Simulation summary

[PBEsol] W2Ti2HfN5 (R3m, #160): cell volume per atom = 10.0 Å³/atom
[MACE-MPA-0 (machine-learned potential)] BaMgAg2Au3 (C2): wavenumber of the lowest-lying optical phonon at the Brillouin zone centre (negative if imaginary) = 39.53 cm-1
[MACE-MPA-0+D3(BJ) (machine-learned potential)] Ba2CdPBi (Cmc21, #36) (remark: without LO-TO splitting): top zone-centre optical mode = 221 cm-1
[PBEsol] HfV2NiSi2 (R-3m), on the lattice of TiV2NiSi2: density of states N(E) averaged over approximately E_F ± 0.2 eV = 1.034 states/eV per atom
[PET-OMat-S (machine-learned potential)] CuCr2N (Pmmn, #59): cell volume per atom = 10.3 Å³/atom
[r2SCAN] ordered Ti0.75Hf0.25Mn (Fmmm, #69) (remark: doubtful: the average over energy may be far from the value at the Fermi level itself, and can even change the other way): density of states N(E) averaged over approximately E_F ± 0.4 eV = 0.903 states/eV per atom
[r2SCANh] spinel nickel germanate: largest on-site spin moment = 1.705 μB [observed: ordered moment 2.2 μB (cubic, for Ni, 4.2 K)]
[HSE06+D3] Sb2Se2Te (R3m, #160), applied [11-20]–[0001] shear of +1.2%: mean nearest-neighbor separation = 2.886 Å, d_min(Sb–first shell) = 2.794 Å, longest Sb–X distance (X = first-shell neighbor) = 2.998 Å
[MACE-MPA-0+D3(BJ) (machine-learned potential)] Mg3Cd3S4Se2 (C2/m, #12): cell volume per atom = 19.5 Å³/atom
[TASK] Ge2SiN4 (I-42d, #122), uniaxial [001] strain of -1%: calculated smallest valence-to-conduction band gap at the same k-point = 4.077 eV
[optB86b-vdW] C22H14N2 (P21/c, #14), under 4 GPa: average electron effective mass = 1.23 mₑ
[HSE06+D3(BJ)] Sn3Hf2S10 (P-3m1, #164): calculated energy band gap = 1.96 eV
[r2SCAN] copper monoselenide (C2/m, #12): ΔE_f = -0.13 eV per atom [observed: CuSe (P63/mmc): formation enthalpy -0.205 eV per atom (at 298 K, by calorimetry)]
[HSE06+D3(BJ)] C6N6O3 (P21), +0.75% biaxial strain in the (001) plane (remark: doubtful: the cell may not be fully relaxed): average electron effective mass = 2.48 mₑ
[PBEsol] CrBaF6 (Fm-3m, #225), two-up, one-down spin sequence: unit-cell edge length a = 8.766 Å, D_calc = 2.991 g/cm^3, mean nearest-neighbor separation = 1.916 Å
[PBEsol+D3(BJ)] C4H6N6Se3 (C2/c, #15) (remark: doubtful: it includes the strain energy of another functional's geometry): ΔE_f = -0.07 eV per atom
[PET-OMAD-S (machine-learned potential)] ZrIn3Bi3Te8 (R-3m, #166): elastic constant C44 = 35.55 GPa, ν (Hill average) = 0.257, aggregate compressional wave velocity V_P = 2.972 km/s, polycrystalline transverse sound velocity = 1.700 km/s, Debye temperature derived from elastic moduli = 175.2 K
[PBEsol] ordered Cd0.25Hg0.75S0.5Te0.25Se0.25 (Imm2, #44), ordered Imm2 structure with 50% unlike-atom pairs: cell volume per atom = 28.4 Å³/atom
[r2SCAN] ordered InP0.25Sb0.75 (R3m, #160), uniaxial [0001] strain of -1.5%: density of states N(E) averaged over approximately E_F ± 0.2 eV = 0.039 states/eV per atom, strain energy per atom = 1.854 meV per atom, uniaxial stress σ (positive in tension) = -1.193 GPa
[SevenNet-0 (machine-learned potential)] Hf7Mg2O16 (R-3, #148): wavenumber of the lowest-lying optical phonon at the Brillouin zone centre (negative if imaginary) = 72.15 cm-1
[HSE06] Zn3STe2 (P3m1): ΔE_f = -0.66 eV per atom
[r2SCAN] NbAlCN (P-6m2, #187): density of states N(E) averaged over approximately E_F ± 0.2 eV = 0.372 states/eV per atom
[WC] ZnCo2Sc2 (Immm, #71): density of states N(E) averaged over approximately E_F ± 0.2 eV = 0.737 states/eV per atom
[PBEsol] NiAs-type aluminum arsenide: B_0 = 91 GPa [observed: bulk modulus 73 GPa (NiAs type, high-pressure phase, extrapolated to zero pressure, EDXD)]